Calculated properties

1. zinc-blende GaAs: GFN1-xTB (tight binding) shear modulus (VRH average) 26.63 GPa, Young's modulus (Voigt–Reuss–Hill average) 69.06 GPa, elastic stiffness c11 82.69 GPa, elastic stiffness c12 43.63 GPa, elastic stiffness c44 32.77 GPa, VRH Poisson's ratio 0.297 [experiment: shear modulus 46.6 GPa, Young's modulus 119 GPa (single crystal), C11 118.77 GPa (β-ZnS type, single crystal, 298 K), C12 53.2 GPa, C44 59.6 GPa (cubic, 298 K), Poisson's ratio 0.24]
2. LaCeO2Te (space group I4mm): MACE-MPA-0 (machine-learned potential) B0 64 GPa
3. Cd2PCl (space group #156): PET-MAD-S 1.6+D3(BJ) (machine-learned potential) formation energy -0.50 eV per atom
4. ordered In0.5Ga0.5S (space group #187): r2SCAN+D3(BJ) calculated widest DOS gap near the Fermi level EF 1.555 eV, calculated E_LUMO − E_HOMO 1.555 eV
5. stannite-type Cu2ZnSnS4, V_Zn[0], 32-atom simulation cell: GGA-PBEsol mean radial displacement of the defect's first coordination shell (positive outward) -0.114 angstrom, maximum atomic displacement in the host lattice 0.116 angstrom
6. D022 TiAl3 (space group #139), (100) slab, 5.7 Å thin film: GGA-PBE density of states within about 0.2 eV of the Fermi energy 0.881 states/eV per atom
7. Ga2TeSe (space group R3m): HSE06@PBE calculated smallest direct gap 0.740 eV [experiment: GaTe0.5Se0.5 (alloy, monoclinic, C2/m): band gap 1.8 eV (nanostructure, photoluminescence)]
8. GaS (space group #166), isolated sheet, 3-layer stack: PBE+D3(BJ) CBM depth below vacuum 4.00 eV
9. InAlS3 (space group Cm), sheet, 3 layers: PBE+D3(BJ) hole conductivity effective mass (directional harmonic mean) 0.513 m₀
10. Ta5NbO9Se3 (space group P31m): PBE+D3(BJ) V/N 14.3 Å³/atom
11. ordered Mg0.5Zn0.5O (space group #156), (11-20) slab, 8.2 Å thin film: r2SCAN+rVV10 calculated VBM–CBM gap 2.54 eV [experiment: Mg0.5Zn0.5O (alloy): band gap 4.5 eV (film, metastable solid solution)]
12. GeBi2Sb2Te7 (space group #156), Sn_Sb (site 1 of 2), 1/6 substitution: rVV10 substitution energy E_sub -0.10 eV
13. Ga3As2P (space group #119), (100) slab, 6.0 Å thin film: PET-OMAD-S (machine-learned potential) surface energy 0.74 J m⁻²
14. ordered Sn0.5Ge0.5O2 (space group #109): HSEsol (remark: doubtful: it includes the strain energy of another functional's geometry) mixing energy relative to SnO2 and GeO2 in the P42/mnm structure 47.38 meV/atom
15. SnBiInTe4 (space group #160): rev-vdW-DF2 V/N 32.6 Å³/atom
16. BaZnPF (space group #129), (100) slab, 6.3 Å thin film: GGA-PBE mean nearest-neighbor separation 2.478 angstrom, film thickness t from the outermost nuclear positions 4.371 angstrom, minimum atomic pair distance r_min 2.344 angstrom
17. ordered In0.75Ga0.25Te (space group #97): DFT-LDA V/N 29.2 Å³/atom
18. C40 VSi2: GGA-PBE V/N 12.9 Å³/atom [experiment: volume 12.82 Å³/atom (diffraction)]
19. BeZnO2 (space group #122), (110) slab, 9.0 Å thin film: PBE+D3(BJ) CBM depth below vacuum 3.54 eV
20. ordered Cs0.25Rb0.75Cl0.5Br0.5 (space group #139): GGA-PBE V/N 42.2 Å³/atom
21. SnGeSiN4, (100) thin film, with a thickness of about 14 Å, orientation given in the ordered crystal's own axes: GGA-PBE CBM depth below vacuum 4.66 eV
22. Nb2CN (space group #164): GGA-PBEsol lattice constant a 3.019 angstrom, c-axis lattice parameter 16.25 angstrom
23. CoNiO4 (space group P2/m), sheet, 1 layer: GGA-PBEsol (remark: doubtful: it includes the strain energy of another functional's geometry) formation energy -0.88 eV per atom
24. TiTaAlC (space group #186): GGA-PBE density of states within about 0.4 eV of the Fermi energy 0.351 states/eV per atom